{"formula": "BaMo(PO4)2", "sg": "P-3", "xc": "r²SCAN+U", "volume [Å³/atom]": 13.6, "experiment": "BaMo(PO4)2 (C2/m): volume = 14.06 Å³/atom (diffraction)"}
{"formula": "LaCoGa", "sg": "C2/m", "xc": "DFT (r2SCAN)", "volume [Å³/atom]": 20.0}
{"formula": "Sn2TaNbS4", "sg": "P-6m2", "xc": "DFT (r2SCAN)", "volume [Å³/atom]": 21.1}
{"formula": "Mn3Rh3Se8", "sg": "R-3m", "xc": "DFT (r2SCAN)", "volume [Å³/atom]": 21.0}
{"formula": "SrPd2Al3", "sg": "P6/mmm", "xc": "DFT (r2SCAN)", "volume [Å³/atom]": 18.8}
{"formula": "Ba2Cu", "sg": "C2/m", "xc": "DFT (r2SCAN)", "volume [Å³/atom]": 43.4}
{"formula": "CeCd3As3", "sg": "Cmcm", "xc": "r²SCAN+rVV10", "volume [Å³/atom]": 25.6}
{"formula": "LiHfPd6", "sg": "P4/mmm", "xc": "DFT (r2SCAN)", "volume [Å³/atom]": 15.2}
{"formula": "Sr10TiRu4O20", "sg": "I4/mmm", "xc": "DFT (r2SCAN)", "volume [Å³/atom]": 13.7}
{"formula": "C6H7ClN2O2", "sg": "P-1", "xc": "r²SCAN+rVV10", "volume [Å³/atom]": 10.2, "experiment": "volume = 10.72 Å³/atom (170 K, diffraction)"}
{"formula": "TlPuO(AsO4)", "sg": "C2/c", "xc": "DFT (r2SCAN)", "volume [Å³/atom]": 16.8}
{"formula": "LiPtIO6", "sg": "P-31c", "xc": "DFT (r2SCAN)", "volume [Å³/atom]": 11.7}